Simulation summary

MoTiS2Se2 (space group No. 156), P_Se defect (next to 3 Ti), 1/8 substitution | r2SCAN+D3(BJ) | energy of substitution: 1.9 eV
zinc-blende BiGa (110) (space group No. 216), slab thickness = 11.2 Å | r2SCAN+rVV10 | ionization potential: 4.1 eV
monoclinic ZrO2 (010) (space group No. 14), slab thickness = 7.9 Å | HSE06@PBE | computed energy band gap: 3.6 eV [experiment: bulk ZrO2 (P21/c): band gap 5.5 eV]
Ga2AlAs2Sb (space group P3m1) | PBE+D3(BJ) (remark: doubtful: it includes the strain energy of another functional's geometry) | formation energy per atom: -0.2 eV/atom
Al3BN4 (space group No. 111), Al_B^0 defect, (001)-oriented, in-plane biaxial strain of +2.4%, supercell size 32 atoms | PBEsol | average outward relaxation of the first-neighbor shell around the defect: 0.226 angstrom | maximum host-atom displacement: 0.226 angstrom
Cs4PBr (space group R-3m), (11-20) surface, 15.6 Å film | r2SCAN | ionization potential: 1.8 eV
Mg3Sb2 (space group No. 164), Li_i^0 defect, 45-atom host supercell, Mg-rich regime | PET-OMat-S (machine-learned potential) | defect formation energy: -0.4 eV
defect stannite ZnIn2Se4 (space group I-42m), (101) surface, 10.2 Å film | HSE06@PBE | ionization potential: 6.4 eV